Calculated properties

Experimentally, HFeO2 (Pnma) has a = 9.951, b = 3.018, c = 4.598 Å (273 K, diffraction, on the paper's own axes). Experimentally, HFeO2 (α, goethite, Pnma) has a density of 4.26 g/cm³. DFT-PBE gives goethite (HFeO2) [Pnma] (FM state) an a of 9.935 angstrom, a unit-cell parameter b of 3.007 angstrom, a c-axis lattice parameter of 4.642 angstrom, a ρ of 4.255 g/cm3 and a mean nearest-neighbour distance of 1.409 angstrom.
As measured, AlN (F-43m) has a highest zone-centre phonon of 646 cm⁻¹ (film, infrared spectroscopic ellipsometry). PBE+D3 predicts that 3C-AlN (remark: without LO-TO splitting) has a top zone-centre optical mode of 650 cm-1.